Sc2AsTe [R-3m] by HSE06 => volume 22.7 Å³ per atom
Ta2Mo2S7Te [P3m1], +1% uniaxial strain along [1-100] by rev-vdW-DF2 => volume 19.7 Å³ per atom
Au2Ca3Cd2Sb4 [P-3m1] by SG4 => volume 26.0 Å³ per atom
Al2Ca3S5Se [R3] by SevenNet-l3i5 (machine-learned potential) => volume 26.6 Å³ per atom
Ga4Mn2RhRu5 [Cm], biaxial ε∥ = +3%, (010) plane by PBEsol (remark: not the ground state) => volume 13.6 Å³ per atom
cubic Laves phase Cr2Nb, at 4.5 GPa by mBEEF => volume 13.1 Å³ per atom [measured: Cr2Nb (Fd-3m) at ambient pressure: volume = 14.13 Å³/atom (diffraction)]
FeGaY [P4/nmm] by PBEsol => volume 18.3 Å³ per atom
Co8MoNb2Ta [P3m1], at 10 GPa by PET-OMat-S (machine-learned potential) => volume 12.0 Å³ per atom
CeCu2La3O8 [Amm2], at 2 GPa by SevenNet-0 (machine-learned potential) => volume 14.0 Å³ per atom
As4CoP4Rh3 [P1] by r2SCAN => volume 15.8 Å³ per atom
Lu4Ge3 [I-43d], at 1.5 GPa by PBEsol => volume 21.6 Å³ per atom
B2BaBe2F2O6Zn [P-3] by PBEsol => volume 10.0 Å³ per atom
PdMnO2 [R-3m] by r2SCAN => volume 11.6 Å³ per atom
GdAgOSe [P4/nmm] by r2SCAN => volume 18.6 Å³ per atom
GaIn5N3Sb3 [Pmm2] by PBEsol => volume 21.3 Å³ per atom
Ge3Si [P3m1], biaxial ε∥ = +3%, (0001) plane by PET-MAD-S 1.6 (machine-learned potential) => volume 23.2 Å³ per atom